Computed values

We ran r2SCAN+rVV10 on AgCsO [I4/mmm] and found that its calculated least direct gap is 1.80 eV. We ran HSE06 on In2HgSe4 [I-4] and found that its calculated least direct gap is 1.45 eV and its calculated band gap with spin-orbit coupling is 1.31 eV. In experiments on it, the band gap is 1.58 eV (experimental column of Table 2) and the band gap is 1.45 eV. We ran HSE06 on Tl2PdSiS4 [I4/mcm] and found that its calculated least direct gap is 1.48 eV. When CaCuTeI [P3m1] is calculated with HSE06+D3, the calculated least direct gap is 2.72 eV, the density is 5.25 g/cm³ and the energy above competing phases is 72 meV/atom. We ran HSE06 on CsPb(CO3)F [P-6m2] and found that its calculated least direct gap is 5.03 eV. When HgK2I2F2 [I4/mmm] is calculated with HSE06, the calculated least direct gap is 3.14 eV. When MnLi3OF3 [P4/nmm] is calculated with r2SCAN, the calculated least direct gap is 2.18 eV. When Cs2PoSe3 [Cm] is calculated with HSE06, the calculated least direct gap is 2.41 eV. When antifluorite K2O is calculated with HSE06, the calculated least direct gap is 3.66 eV. When Nb3Pb2CsO10 [P4/mmm] is calculated with HSE06, the calculated least direct gap is 3.49 eV, the calculated band gap with spin-orbit coupling is 2.52 eV, the density is 6.78 g/cm³ and the energy above competing phases is 11 meV/atom. When SnHg2Se4 [Pmn2_1] is calculated with HSE06, the calculated least direct gap is 1.22 eV, the density is 6.61 g/cm³ and the energy above competing phases is 6 meV/atom. In experiments on SnHg2Se4 (thiogallate (defect chalcopyrite), I-4), the density is 7.03 g/cm³ (directly measured density). When KBa2NH2 [P-3m1] is calculated with HSE06, the calculated least direct gap is 2.19 eV. When Li4P2S6 [P-31m] is calculated with HSE06+D3, the calculated least direct gap is 3.67 eV, the density is 2.41 g/cm³ and the energy above competing phases is -72 meV/atom. In the lab, Li4P2S6 (trigonal P321) shows a band gap of 3.74 eV (powder, diffuse reflectance spectroscopy). When SmCuO2 [R-3m] is calculated with r2SCAN (remark: 4f levels left out), the calculated least direct gap is 2.86 eV. When 6H hexagonal perovskite Ta2SrBa3O9 is calculated with PBE0, the calculated least direct gap is 6.61 eV and the density is 6.73 g/cm³. When CsK2Ag3As2 [R-3m] is calculated with HSE06, the calculated least direct gap is 1.55 eV. We ran PBEsol on Ti3O3N2 [Cmcm] and found that its calculated least direct gap is 1.59 eV. We ran r2SCAN on AsPO4 [Cm] and found that its calculated least direct gap is 4.83 eV. When YSbBr6 [P312] is calculated with HSE06+D3, the calculated least direct gap is 3.63 eV, the density is 4.39 g/cm³ and the energy above competing phases is 22 meV/atom. When LaKSiSe4 [P2_1] is calculated with HSE06, the calculated least direct gap is 3.13 eV. We ran HSE06 on Sn2Ag2Ca2Te5 [P-3m1] and found that its calculated least direct gap is 1.07 eV. We ran HSE06 on CdNaSb [Pnma] and found that its calculated least direct gap is 0.62 eV. When Cs2GeP2 [Ibam] is calculated with HSE06, the calculated least direct gap is 2.40 eV. When TaAg3Te4 [P-43m] is calculated with HSE06, the calculated least direct gap is 2.28 eV. We ran HSE06 on Be2B2O3 [I4_1/amd] and found that its calculated least direct gap is 0.58 eV. When CsSbO2 [Pbcm] is calculated with HSE06, the calculated least direct gap is 4.09 eV. We ran HSE06 on RbGeBr3 [R3m] and found that its calculated least direct gap is 1.03 eV. We ran HSE06 on SnP2S6 [R3] and found that its calculated least direct gap is 2.52 eV, its density is 2.65 g/cm³ and its energy above competing phases is -27 meV/atom. When half-Heusler AlLiSi is calculated with HSE06, the calculated least direct gap is 2.29 eV, the density is 2.00 g/cm³ and the energy above competing phases is -99 meV/atom. We ran r2SCAN+rVV10 on Au2LiKI4 [I222] and found that its calculated least direct gap is 2.70 eV. When K2Be(CO3)2 [C2] is calculated with HSE06, the calculated least direct gap is 6.72 eV. When AsPTe2I2 [P3m1] is calculated with HSE06, the calculated least direct gap is 1.34 eV.